Simulation summary

Calculations on Lu3Ta2O9(OH) (#7) with r2SCANh yield a calculated minimum direct band gap of 4.99 eV, a calculated band gap with SOC of 4.81 eV, a volumetric mass density of 9.46 g cm⁻³ and a formation energy ΔEcp relative to the most competing phases of 47 meV atom⁻¹.
With DFT-PBE, we obtain for LuTa3B5 (#63) a volume per atom of 11.2 Å3/atom.
With DFT-PBEsol, we obtain for Heusler Co2VSn a volume per atom of 13.1 Å3/atom. Experiment gives Co2VSn (Fm-3m) a volume of 13.46 Å³/atom (diffraction).
With DFT-r2SCAN, we obtain for NaCaY2F9 (#173) a formation energy from the elements of -4.22 eV/atom.
Calculations on Ag5PS4Cl2 (#38) with DFT-PBE yield a formation energy from the elements of -0.29 eV/atom.
Calculations on AuPb2 (I4/mcm) with DFT-r2SCAN yield a magnetization M of 0.00 μB per atom.
Calculations on Cs2Ag3TlP2 (R3m) with r2SCAN+rVV10 yield a volume per atom of 28.2 Å3/atom.
With DFT-r2SCAN, we obtain for Cu3TiO4 (P-1) a volumetric mass density of 5.31 g cm⁻³, a formation energy ΔEcp relative to the most competing phases of 27 meV atom⁻¹ and a cohesive energy per atom of 5.07 eV/atom.
Calculations on PuZr2Si2Sb2 (#139) with DFT-PBE yield a magnetization M of 0.83 μB per atom.
Calculations on Sb2Te3 (Pnma) with r2SCAN+D4 yield a volumetric mass density of 6.41 g cm⁻³, a formation energy ΔEcp relative to the most competing phases of 115 meV atom⁻¹ and a N(EF) of 0.23 per eV per atom. Experimentally, Sb2Te3 (R-3m) has a density of 6.5 g/cm³ (300 K).
With DFT-r2SCAN, we obtain for Cu2SnO2 (#14) a volumetric mass density of 6.71 g cm⁻³ and a cohesive energy per atom of 4.13 eV/atom.
Calculations on EuSO4·H2O (#1) with r2SCAN+U, with Eu²⁺ and U = 5 eV yield a r2SCAN+U energy of the lowest unoccupied 4f state of 13.3 eV and a r2SCAN+U energy of the highest occupied 4f state of 2.5 eV.
Calculations on RbFeTe2 (#119) with DFT-HSE06 yield a calculated electronic band gap of 0.91 eV.
With DFT-PBEsol, we obtain for RbMn2PTe (#107) a formation energy from the elements of -0.38 eV/atom.
Calculations on Ag3NbO4 (P2/c) with DFT-r2SCAN yield a calculated minimum direct band gap of 1.69 eV.
Calculations on NaHf2N3 (#164) with DFT-PBE yield a volume per atom of 12.8 Å3/atom.